Calculated properties

| compound | symmetry | case | method | result | experiment |
|---|---|---|---|---|---|
| Hf2Co3Al | #194 | - | DFT-PBE | lattice parameter a 5.066 Å; lattice constant c 7.646 Å | - |
| MnFe2Pt4Ni5 | Pmmm | +2% uniaxial strain along [100] | DFT-PBEsol | lattice parameter a 3.713 Å; b lattice parameter 3.679 Å; lattice constant c 10.98 Å; calculated density 13.72 g/cc; average nearest-neighbor distance 2.558 Å; min. Mn–1NN distance 2.585 Å | - |
| PrRu3C2 | P6/mmm | - | DFT-PBE | lattice parameter a 5.532 Å; lattice constant c 2.877 Å; calculated density 10.20 g/cc; average nearest-neighbor distance 2.271 Å | - |
| TaNbO5 | P21/m | - | DFT-PBE | lattice parameter a 3.860 Å; b lattice parameter 7.748 Å; lattice constant c 6.830 Å; calculated density 5.980 g/cc; average nearest-neighbor distance 1.933 Å; cell angle beta (conventional cell) 105.9 deg | - |
| In4AlP5 | Imm2 | - | DFT-PBE | lattice parameter a 4.143 Å; b lattice parameter 20.73 Å; lattice constant c 5.856 Å; calculated density 4.235 g/cc; average nearest-neighbor distance 2.497 Å; min. In–1NN distance 2.559 Å | - |
| SbBN2 | #160 | - | DFT-PBEsol | lattice parameter a 2.885 Å; lattice constant c 17.53 Å; calculated density 6.330 g/cc; average nearest-neighbor distance 1.727 Å; min. B–1NN distance 1.532 Å; longest B bond length in the first coordination shell 1.711 Å | - |
| MgZn2O3 | #36 | (001) in-plane biaxial strain of +3% | DFT-PBEsol | lattice parameter a 3.360 Å; b lattice parameter 17.34 Å; lattice constant c 4.990 Å; calculated density 4.640 g/cc; average nearest-neighbor distance 1.992 Å; min. Zn–1NN distance 1.988 Å | - |
| AgCuPdSn | Pm | - | DFT-PBEsol | lattice parameter a 4.999 Å; b lattice parameter 4.486 Å; lattice constant c 5.670 Å; calculated density 10.36 g/cc; average nearest-neighbor distance 2.728 Å; cell angle beta (conventional cell) 90.26 deg | - |
| TiNiSi-type MnCoSi | - | - | DFT-PBE | lattice parameter a 5.717 Å; b lattice parameter 3.650 Å; lattice constant c 6.858 Å; calculated density 6.589 g/cc; average nearest-neighbor distance 2.342 Å; min. Mn–1NN distance 2.509 Å | a = 5.819, b = 3.691, c = 6.853 Å (diffraction, on the paper's own axes) |
| CrTiCN | Cm | +2.4% biaxial strain in the (001) plane | DFT-PBEsol | lattice parameter a 5.183 Å; b lattice parameter 3.062 Å; lattice constant c 4.997 Å; calculated density 5.634 g/cc; average nearest-neighbor distance 2.079 Å; min. Ti–1NN distance 2.108 Å | - |
| TaWMo2N4 | #156 | ε_[0001] = +0.5%, uniaxial | DFT-PBEsol | lattice parameter a 2.846 Å; lattice constant c 22.98 Å; calculated density 12.62 g/cc; average nearest-neighbor distance 2.175 Å; min. Mo–1NN distance 2.157 Å; longest Mo bond length in the first coordination shell 2.192 Å | - |
| Ag2CuSn | #156 | under 10 GPa pressure | DFT-PBE | lattice parameter a 2.981 Å; lattice constant c 8.789 Å; calculated density 9.772 g/cc; average nearest-neighbor distance 2.709 Å; min. Cu–1NN distance 2.640 Å; longest Cu bond length in the first coordination shell 2.981 Å | - |
| PbSnSSe | #38 | under 4 GPa pressure | DFT (r2SCAN) | lattice parameter a 4.180 Å; b lattice parameter 4.126 Å; lattice constant c 11.43 Å; calculated density 7.362 g/cc; average nearest-neighbor distance 2.689 Å; min. Pb–1NN distance 2.754 Å | - |
| AgIn2Sn2 | #107 | (001) in-plane biaxial strain of -2.25% | DFT-PBEsol | lattice parameter a 3.177 Å; lattice constant c 23.59 Å; calculated density 8.021 g/cc; average nearest-neighbor distance 3.077 Å; min. Sn–1NN distance 3.029 Å; longest Sn bond length in the first coordination shell 3.480 Å | - |
| D023 zirconium trialuminide | #139 | - | DFT (r2SCAN) | lattice parameter a 3.998 Å; lattice constant c 17.21 Å; calculated density 4.156 g/cc; average nearest-neighbor distance 2.828 Å | a = 4.013, c = 17.32 Å (D0_23 type), density 4.098 g/cm³ (X-ray density) |
| Sr2TiNbO6 | #123 | ε_[110] = +0.8%, uniaxial | DFT (r2SCAN) | lattice parameter a 3.992 Å; lattice constant c 7.944 Å; calculated density 5.405 g/cc; average nearest-neighbor distance 2.137 Å; min. Sr–1NN distance 2.734 Å; longest Sr bond length in the first coordination shell 2.900 Å | - |
| alpha-Na2MgPb | - | - | DFT (r2SCAN) | lattice parameter a 5.087 Å; lattice constant c 10.10 Å; calculated density 4.071 g/cc; average nearest-neighbor distance 3.131 Å | a = 5.11, c = 10.171 Å (293 K, diffraction) |
| CaMnO2 | C2/m | -2.4% biaxial strain in the (001) plane | DFT-PBE | lattice parameter a 5.569 Å; b lattice parameter 3.223 Å; lattice constant c 5.705 Å; calculated density 4.364 g/cc; average nearest-neighbor distance 2.270 Å; min. Mn–1NN distance 2.248 Å | - |
| platinum digermanide | #58 | (001) in-plane biaxial strain of -2% | DFT (r2SCAN) | lattice parameter a 5.646 Å; b lattice parameter 6.091 Å; lattice constant c 3.093 Å; calculated density 10.63 g/cc; average nearest-neighbor distance 2.489 Å; min. Ge–1NN distance 2.488 Å | PtGe2 (Pnnm): a = 5.779, b = 6.197, c = 2.914 Å (diffraction, on the paper's own axes) |
| ordered Ta0.5Nb0.5P | #44 | - | DFT (r2SCAN) | lattice parameter a 3.323 Å; b lattice parameter 3.336 Å; lattice constant c 11.43 Å; calculated density 8.800 g/cc; average nearest-neighbor distance 2.531 Å; min. P–1NN distance 2.529 Å | - |
| Nb2W | #69 | - | DFT-PBEsol | lattice parameter a 3.211 Å; b lattice parameter 4.560 Å; lattice constant c 13.74 Å; calculated density 12.20 g/cc; average nearest-neighbor distance 2.760 Å | - |
| Pb2SSe | C2/m | +2% biaxial strain in the (001) plane | DFT (r2SCAN) | lattice parameter a 14.54 Å; b lattice parameter 4.383 Å; lattice constant c 7.312 Å; calculated density 7.587 g/cc; average nearest-neighbor distance 3.031 Å; min. S–1NN distance 3.010 Å | - |
| LaYGa2O6 | #155 | ε_[0001] = +1%, uniaxial | DFT-PBEsol | lattice parameter a 5.466 Å; lattice constant c 13.22 Å; calculated density 6.746 g/cc; average nearest-neighbor distance 2.036 Å; min. La–1NN distance 2.353 Å; longest La bond length in the first coordination shell 2.353 Å | - |
| iron(III) antimonate | #65 | ε_[010] = +2.4%, uniaxial | DFT (r2SCAN) | lattice parameter a 6.460 Å; b lattice parameter 6.856 Å; lattice constant c 3.061 Å; calculated density 5.919 g/cc; average nearest-neighbor distance 1.985 Å; min. Sb–1NN distance 1.967 Å | unstrained FeSbO4 (rutile, P42/mnm): density 6 g/cm³ (powder) |
| Li4Mn5Sb3O16 | #8 | - | PBE+U | lattice parameter a 10.76 Å; b lattice parameter 6.121 Å; lattice constant c 9.983 Å; cell angle beta (conventional cell) 90.10 deg | - |
| magnesium germanium nitride | #156 | under 4 GPa pressure | DFT-PBEsol | lattice parameter a 3.180 Å; lattice constant c 5.321 Å; calculated density 4.452 g/cc; average nearest-neighbor distance 1.863 Å; longest N bond length in the first coordination shell 2.117 Å; ΔV/V_0 -2.664 % | MgGeN2 (Pna21) at ambient pressure: density 4.41 g/cm³ (X-ray density, X-ray powder diffraction) |
| ordered InTe0.5S0.5 | #69 | ε_[001] = +0.8%, uniaxial | DFT (r2SCAN) | lattice parameter a 6.975 Å; b lattice parameter 11.72 Å; lattice constant c 11.86 Å; calculated density 5.333 g/cc; average nearest-neighbor distance 2.828 Å; min. S–1NN distance 2.506 Å | - |
| AlInO3 | #161 | - | DFT-PBE | lattice parameter a 5.199 Å; lattice constant c 13.52 Å; calculated density 5.977 g/cc; average nearest-neighbor distance 1.951 Å; min. O–1NN distance 1.906 Å; longest O bond length in the first coordination shell 2.301 Å | - |
| Ba3SnTi2O9 | #123 | under 8 GPa pressure | DFT-PBE | lattice parameter a 4.020 Å; lattice constant c 12.02 Å; calculated density 6.584 g/cc; average nearest-neighbor distance 2.152 Å; min. Ti–1NN distance 1.951 Å; longest Ti bond length in the first coordination shell 2.010 Å | - |
| Bi2SbTe3 | P3m1 | -2% biaxial strain in the (0001) plane | PBE+D3(BJ) | lattice parameter a 4.292 Å; lattice constant c 24.19 Å; calculated density 7.939 g/cc; average nearest-neighbor distance 3.058 Å; min. Bi–1NN distance 3.038 Å; longest Bi bond length in the first coordination shell 3.470 Å | - |
| InPS4 | #82 | - | DFT-PBE | lattice parameter a 5.861 Å; lattice constant c 9.145 Å; calculated density 2.897 g/cc; average nearest-neighbor distance 2.141 Å | a = 5.6 Å (tetragonal), density 3.177 g/cm³ (tetragonal, calculated from X-ray cell) |
| Sb4Te3Se3 | Cm | -0.75% biaxial strain in the (001) plane | DFT (LDA) | lattice parameter a 19.27 Å; b lattice parameter 4.098 Å; lattice constant c 7.163 Å; calculated density 6.554 g/cc; average nearest-neighbor distance 2.867 Å; min. Te–1NN distance 2.955 Å | - |